First-principles data

fcc silver, In_Ag, 1/27 substitution
functional: r2SCAN+D3(BJ)
remark: doubtful
DOS within ~0.4 eV of E_F: 0.304 states/eV per atom

orthorhombic CaMg2CdTeSe3 (Immm, no. 71)
functional: PET-MAD-S 1.6 (machine-learned potential)
volume: 24.3 Å^3/atom

orthorhombic La2Pd4GeAs3 (C222, no. 21)
functional: DFT-r2SCAN
DOS within ~0.4 eV of E_F: 0.409 states/eV per atom

NpO2F2 (R-3m), sheet, 2 layers
functional: rev-vdW-DF2
energy of cleavage: 0.16 J/m²

cubic rhodium triarsenide (RhAs3) (Im-3, no. 204), Ru_Rh, 1/8 substitution
functional: DFT-r2SCAN
substitutional energy: 0.71 eV

hexagonal V4C2PS (P-6m2, no. 187)
functional: DFT-HSE06
DOS within ~0.4 eV of E_F: 0.394 states/eV per atom

rhombohedral ordered Si0.5Ge0.5 (R3, no. 146)
functional: DFT-PBEsol
computed largest spacing between adjacent energy levels near the Fermi level: 0.309 eV
computed HOMO-LUMO gap: 0.309 eV
observed: Si0.5Ge0.5 (alloy, amorphous): optical gap = 1.45 eV (film, hydrogenated a-Si,Ge:H, about 50 at.% Ge, glow discharge, Tauc plot)

tetragonal Al4CN2O (I-42m, no. 121), P_C, 1/5 substitution
functional: DFT-PBEsol
computed HOMO-LUMO gap: 0.000 eV

CsRbSrSe2O8 (R3m)
functional: DFT-PBEsol
volume: 16.9 Å^3/atom

monoclinic HfZr7Fe2Ni2As4 (Cm, no. 8)
functional: DFT-HSE06
DOS within ~0.4 eV of E_F: 0.549 states/eV per atom

Co3Se4O10Cl2 (C2/m), Ga substituting for Co (site 1 of 2), 1 in 6
functional: r2SCAN+rVV10
remark: doubtful: it includes the strain energy of another functional's geometry
substitutional energy: -0.39 eV

NpRu2Si2 (I4/mmm)
functional: DFT-PBEsol
DOS within ~0.2 eV of E_F: 2.106 states/eV per atom
spin polarization near E_F: 74.38 %
largest on-site spin moment: 3.359 Bohr magnetons
observed: ordered moment = 1.5 μB (for Np)